Simulation summary

- tetragonal TaRuCoGa intermetallic (P4/nmm, #129): SOGGA electronic density of states near the Fermi level (within about 0.4 eV) 0.492 states/eV per atom
- cubic Mo12Al3Ir intermetallic (Fm-3, #202): r²SCAN electronic density of states near the Fermi level (within about 0.4 eV) 0.681 states/eV per atom
- rhombohedral tin selenide (Sn5Se6) (R-3m, #166), +2% biaxial strain in the (0001) plane: LDA electronic density of states near the Fermi level (within about 0.4 eV) 0.467 states/eV per atom
- tetragonal lanthanum nickel germanide (LaNi2Ge2) (I4/mmm, #139): r²SCAN electronic density of states near the Fermi level (within about 0.4 eV) 0.793 states/eV per atom
- trigonal ruthenium germanide (RuGe4) (P3121, #152): WC electronic density of states near the Fermi level (within about 0.4 eV) 0.430 states/eV per atom
- triclinic Ni8PdAuSn2 intermetallic (P-1, #2), at 7.5 GPa: SOGGA electronic density of states near the Fermi level (within about 0.4 eV) 1.216 states/eV per atom
- orthorhombic CrPt intermetallic (Pmma, #51), -3% biaxial strain in the (001) plane, other dimensions held: r²SCAN electronic density of states near the Fermi level (within about 0.4 eV) 0.942 states/eV per atom, max. atomic spin moment ms 2.853 Bohr magnetons, total energy per atom referenced to zero strain 33.99 meV/atom, avg. in-plane stress (+ = tension) -13.60 GPa; vs observed: unstrained CrPt (CuAuI type, P4/mmm): ordered moment = 2.24 μB (for Cr, 300 K, atomically ordered)
- trigonal tin lead silicide (Sn5Pb4Si3) (P3m1, #156): optB88-vdW electronic density of states near the Fermi level (within about 0.4 eV) 0.230 states/eV per atom
- orthorhombic Cu3W13 intermetallic (Amm2, #38): r²SCAN electronic density of states near the Fermi level (within about 0.4 eV) 0.664 states/eV per atom
- orthorhombic Sn5Zn2Se3Te4 (Imm2, #44): WC electronic density of states near the Fermi level (within about 0.4 eV) 0.207 states/eV per atom
- CuRuSi2 (P4/mmm): PBEsol electronic density of states near the Fermi level (within about 0.4 eV) 0.374 states/eV per atom
- Ag3Mn3VS8 (R-3m), on the lattice of Ag3Mn3VSe8: r²SCAN electronic density of states near the Fermi level (within about 0.4 eV) 0.366 states/eV per atom, spin polarization near the Fermi level 97.62 %, max. atomic spin moment ms 4.100 Bohr magnetons
- Hf3TaS5Te3 (P3m1): HSE06 electronic density of states near the Fermi level (within about 0.4 eV) 0.258 states/eV per atom
- In3TiSn2O6 (C2/m): r²SCAN electronic density of states near the Fermi level (within about 0.4 eV) 0.160 states/eV per atom
- rhombohedral Y3HfZn2Al6 intermetallic (R3m, #160), on the lattice of HfSc3Zn2Al6: PBEsol electronic density of states near the Fermi level (within about 0.4 eV) 0.586 states/eV per atom
- orthorhombic ruthenium iridium nickel silicide (RuIrNi4Si6) (Pmm2, #25): HISS+SOC electronic density of states near the Fermi level (within about 0.4 eV) 0.165 states/eV per atom
- CoB2O4 (C2/c), spins up-down-up-down: LDA electronic density of states near the Fermi level (within about 0.4 eV) 0.587 states/eV per atom, max. atomic spin moment ms 2.350 Bohr magnetons, E − E(parallel-spin start) 399.2 meV per Co atom
- monoclinic Sr2Ge3Se8 (C2/m, #12): PBEsol electronic density of states near the Fermi level (within about 0.4 eV) 0.324 states/eV per atom
- Mn3Sn2 (Pnma), -1.5% biaxial strain in the (001) plane: mTASK electronic density of states near the Fermi level (within about 0.4 eV) 0.427 states/eV per atom, spin polarization near the Fermi level -47.44 %, max. atomic spin moment ms 3.677 Bohr magnetons; vs observed: unstrained Mn3Sn2 (Pnma): ordered moment = 2.3 μB (powder, for Mn, neutron diffraction at low temperature)
- cubic indium titanium nickel selenide (InTi4NiSe8) (F-43m, #216), on the lattice of InCr4NiSe8: LDA electronic density of states near the Fermi level (within about 0.4 eV) 0.666 states/eV per atom, spin polarization near the Fermi level 12.62 %, max. atomic spin moment ms 0.288 Bohr magnetons
- hexagonal tantalum niobium zirconium sulfide (TaNb2ZrS8) (P-6m2, #187): LDA (VWN) electronic density of states near the Fermi level (within about 0.4 eV) 0.591 states/eV per atom
- Ba5SrLa2Cd8 (I4/mmm), on the lattice of Ba5SrLa2In8: HSE06 electronic density of states near the Fermi level (within about 0.4 eV) 0.748 states/eV per atom
- tetragonal strontium magnesium zinc silicide (SrMgZnSi2) (I-4, #82): MS2 electronic density of states near the Fermi level (within about 0.4 eV) 0.212 states/eV per atom
- tetragonal Y6CuAuAl4 intermetallic (I4/mmm, #139): r2SCAN+rVV10 electronic density of states near the Fermi level (within about 0.4 eV) 0.550 states/eV per atom
- hexagonal HgScAu intermetallic (P-62m, #189): SG4 electronic density of states near the Fermi level (within about 0.4 eV) 0.664 states/eV per atom
- TaV5Nb (P-1): HSE06 electronic density of states near the Fermi level (within about 0.4 eV) 1.151 states/eV per atom
- tetragonal Ca2NiO3F (P4/nmm, #129), on the lattice of Sr2NiO3F: r2SCAN+rVV10 electronic density of states near the Fermi level (within about 0.4 eV) 0.236 states/eV per atom, spin polarization near the Fermi level 35.90 %, max. atomic spin moment ms 0.877 Bohr magnetons
- Ba2Au6Tl5In (Pm): OFR2 electronic density of states near the Fermi level (within about 0.4 eV) 0.399 states/eV per atom
- monoclinic chromium titanium vanadium nitride (Cr2TiVN4) (Cm, #8): r²SCAN (remark: doubtful) electronic density of states near the Fermi level (within about 0.4 eV) 0.246 states/eV per atom, max. atomic spin moment ms 2.454 Bohr magnetons
- rhombohedral BaCoC2O6 (R-3m, #166), no spin: AM05 electronic density of states near the Fermi level (within about 0.4 eV) 0.617 states/eV per atom
- orthorhombic ruthenium vanadium oxide (Ru2VO6) (Cmmm, #65): HSEsol electronic density of states near the Fermi level (within about 0.4 eV) 0.232 states/eV per atom
- orthorhombic BaAu2 intermetallic (Cmmm, #65): r²SCAN electronic density of states near the Fermi level (within about 0.4 eV) 0.358 states/eV per atom, VRH shear modulus G 18.69 GPa, VRH Young's modulus 50.01 GPa, isotropic Poisson ratio (VRH) 0.338, longitudinal sound velocity vl (polycrystalline) 2.714 km/s, aggregate shear-wave velocity VS 1.343 km/s